DFT results

VCo (space group Pm-3m), using the VRu cell parameters
functional: DFT-r2SCAN
average nearest-neighbour interatomic distance: 2.586 Å
average distance from the Co site to its 8 nearest neighbors: 2.586 Å

Co4Ni4As3P (space group I4mm)
functional: r2SCAN+rVV10
formation enthalpy: -0.25 eV/atom

hexagonal diamond Si (space group P63/mmc), -0.75% biaxial strain in the (0001) plane
functional: DFT (LDA)
atomic volume: 19.4 A^3/atom
measured: unstrained Si (Fd-3m): volume = 20.02 Å³/atom (diffraction)

Ba4S3Te (space group Pmmm)
functional: DFT (LDA)
formation enthalpy: -2.10 eV/atom

LaFBrI (space group R3m)
functional: rVV10
hole effective mass m_h* harmonically averaged over directions: 0.835 m_0
polycrystalline shear modulus in the Voigt-Reuss-Hill approximation: 14.38 GPa
isotropic Young's modulus in the Voigt–Reuss–Hill (VRH) scheme: 37.21 GPa
single-crystal elastic constant C11: 82.73 GPa
single-crystal elastic constant C12: 36.75 GPa

BaCuAs2 (space group Cmcm)
functional: DFT-HSE06
calculated band-gap energy: 0.00 eV

ZrNiCuAl (space group F-43m)
functional: r2SCAN-L
atomic volume: 14.6 A^3/atom

BaAgAuF6 (space group C2)
functional: DFT-HSE06
remark: doubtful: this method may have relaxed the cell to another structure than the given one; without LO-TO splitting
highest phonon wavenumber at q = 0 (without LO–TO splitting): 628 cm^-1

In4P2NSb (space group P3m1)
functional: PET-OMat-S (machine-learned potential)
incompressibility: 54 GPa

BaSrTa2O6 (space group P4/mmm)
functional: DFT-PBEsol
incompressibility: 197 GPa

TiSnO4 (space group I41/amd)
functional: DFT-HSE06
remark: without LO-TO splitting
highest phonon wavenumber at q = 0 (without LO–TO splitting): 925 cm^-1

Ti4PtZn (space group Cmmm)
functional: PBEsol+DMFT
largest persistent d-electron local moment in the paramagnet: 0.126 μB
maximum equal-time d-shell moment: 1.663 μB
mass enhancement m*/m: 1.152

TiVMoSnS8 (space group P2/m)
functional: r2SCAN+D3(BJ)
net spin moment: 0.21 μ_B/atom

Ti2Pd2GeSi (space group R3m), -1.2% biaxial strain in the (0001) plane
functional: DFT-PBEsol
remark: doubtful
mean clamped-ion dielectric constant: 20.90
direction-averaged n(0): 4.572

Ca4Mg2SbAsBi2 (space group Cm)
functional: PET-MAD-S 1.6 (machine-learned potential)
formation enthalpy: -1.02 eV/atom

SrTaPt (space group P4/nmm)
functional: DFT-HSE06
lowest optical phonon frequency at Γ (imaginary shown as negative): 77.99 cm^-1